Calculated properties

| Formula | Symmetry | System | Method | Remark | Result | experiment |
|---|---|---|---|---|---|---|
| coesite (silicon(IV) oxide) | - | -1.5% isotropic strain within the (001) plane | non-SCC DFTB (tight binding) | - | strain energy Es 2.809 meV per atom; average of the two in-plane principal stresses (tension taken as positive) -2.699 GPa | - |
| AuAg₂PdIn | R3m | - | PBEsol | - | atomic volume 17 Å³/atom | - |
| ThCo₂Ge₂ | P4/nmm | non-spin-polarized | PBEsol | - | computed band gap 0.0 eV | - |
| CdZnTe2 | R3m | -3.6% biaxial strain in the (0001) plane | PBE+D3 | - | atomic volume 30 Å³/atom | - |
| Nb₂WVO₈ | Cmm2 | - | SevenNet-l3i5 (machine-learned potential) | without LO-TO splitting | ω_max(Γ) 748 cm⁻¹ | - |
| CoPt₃Si₄ | Pm | shear strain of +4.5% between the [010] and [001] directions | PBEsol | - | N(E) within ~0.2 eV of EF 0.267 states/eV per atom; strain energy Es 10.10 meV per atom; shear stress 5.155 GPa | - |
| Au3PdSn4 | P-3m1 | - | PBE | doubtful: it includes the strain energy of another functional's geometry | heat of formation -0.3 eV/atom | - |
| cubic BaTiO3 | Pm-3m | -3% uniaxial strain along [111] | PET-OMAD-S (machine-learned potential) | - | atomic volume 12 Å³/atom | unstrained BaTiO3 (Pm-3m): volume 13.61 Å³/atom (diffraction) |
| PtNi₃GeSi₃ | Pm | -3% [100] uniaxial strain | PBEsol | - | atomic volume 13 Å³/atom | - |
| PbZnO2 | P4mm | +1.2% uniaxial strain along [110] | HSE06@PBE | - | computed smallest valence-to-conduction band gap at the same k-point 3.038 eV | - |
| sodium calcium orthosilicate | I-42m | - | r2SCAN+rVV10 | doubtful: it includes the strain energy of another functional's geometry | heat of formation -2.7 eV/atom | - |
| Mo3WSe8 | Pmm2 | - | GFN1-xTB (tight binding) | - | atomic volume 20 Å³/atom | - |
| TaSiC₂ | P3m1 | - | PET-MAD-S 1.6 (machine-learned potential) | - | Hill shear modulus 111.9 GPa; polycrystalline Young's modulus (Hill) 284.8 GPa; second-order elastic constant C11 366.9 GPa; second-order elastic constant C12 90.43 GPa; second-order elastic constant C13 138.5 GPa; second-order elastic constant C33 422.1 GPa | - |
| CoPt | Pm-3m | - | PBEsol | - | magnetization M 1.1 Bohr magnetons per atom | CoPt (L1_0, P4/mmm): saturation moment per atom 0.95 μB (sample only partially ordered, neutron diffraction) |
| h-scandium(III) nitride | P6₃/mmc | -2% [0001] uniaxial strain | PBEsol0 | - | computed smallest valence-to-conduction band gap at the same k-point 2.899 eV | unstrained ScN (rock-salt, Fm-3m): smallest direct gap 2.1 eV |
| ZnGeS₂ | R-3m | - | LDA | - | atomic volume 17 Å³/atom | - |
| InGa₃Sb₄ | Amm2 | under 1 GPa | r²SCAN | - | maximum distance from In to its first-shell neighbors 2.773 angstrom; relative volume variation -1.981 % | - |
| magnesium metasilicate | Cm | +1.5% isotropic strain within the (100) plane | PBEsol | - | strain energy Es 2.427 meV per atom; average of the two in-plane principal stresses (tension taken as positive) 2.798 GPa | - |
| TaNb₂C₃ | I4/mmm | lattice fixed to that of TaNb₂N₃ | PBEsol | - | N(E) within ~0.2 eV of EF 0.289 states/eV per atom | - |
| Cu₂TlSe₂O₁₀ | C2/m | - | PBEsol | - | atomic volume 15 Å³/atom | - |
| PtPdGe2 | P21/m | - | PET-OMat-S (machine-learned potential) | - | atomic volume 17 Å³/atom | - |
| LiNbO3-type lithium metatantalate | - | +1.2% isotropic strain within the (0001) plane | PBE | - | lattice parameter a 5.256 angstrom; lattice parameter c 13.83 angstrom; volumetric mass density 7.104 g/cm3; average nearest-neighbor distance 1.967 angstrom; minimum first-shell distance around Li 2.103 angstrom; maximum distance from Li to its first-shell neighbors 2.326 angstrom | unstrained LiTaO3 (R3c): a = 5.143, c = 13.756 Å (single crystal); unstrained LiTaO3 (trigonal (3m), R3c): density 7.46 g/cm³ (single crystal) |
| CaMnAsBi | I4/mmm | +3% isotropic strain within the (001) plane | r²SCAN | - | computed band gap 0.0 eV | - |
| In₂PO₅ | P-1 | - | PBEsol | doubtful | harmonic average of the effective mass of holes over crystal directions 2.165 mₑ | - |
| VW₂NbS₈ | Pmm2 | (010) in-plane biaxial strain of +1.6%, no out-of-plane cell relaxation | r2SCAN+D3(BJ)-ATM | - | N(E) within ~0.4 eV of EF 0.169 states/eV per atom; electron spin polarization in an energy window around EF -37.83 %; maximum atom-resolved spin moment 1.080 Bohr magnetons | - |
| GeSi3 | P2/m | -0.5% uniaxial strain along [100] | Tersoff (force field) | - | lowest zone-centre optic mode frequency (negative when imaginary) 134.0 cm⁻¹ | - |
| TaNbCo4 | P-3m1 | -1% biaxial strain in the (0001) plane | PBE | - | lattice parameter a 4.719 angstrom; lattice parameter c 7.789 angstrom; volumetric mass density 11.27 g/cm3; average nearest-neighbor distance 2.488 angstrom; minimum first-shell distance around Co 2.339 angstrom; maximum distance from Co to its first-shell neighbors 2.391 angstrom | - |
| orthorhombic yttrium orthochromite | - | - | r²SCAN | not the ground state | harmonic average of the effective mass of holes over crystal directions 2.640 mₑ; maximum atom-resolved spin moment 2.824 Bohr magnetons | ordered moment 3 μB (orthorhombic perovskite, for Cr, neutron diffraction) |
| InPS₄ | I-4 | - | r²SCAN | without LO-TO splitting | ω_max(Γ) 547 cm⁻¹ | - |
| Y₄Ga₃BN₈ | Pm | - | HSE06@PBE | - | computed band gap 1.5 eV | - |
| gallium(III) antimonide | - | - | MS2 | - | atomic volume 28 Å³/atom | - |
| CdSbS2Br | C2/m | - | PBEsol | without LO-TO splitting | ω_max(Γ) 309 cm⁻¹ | - |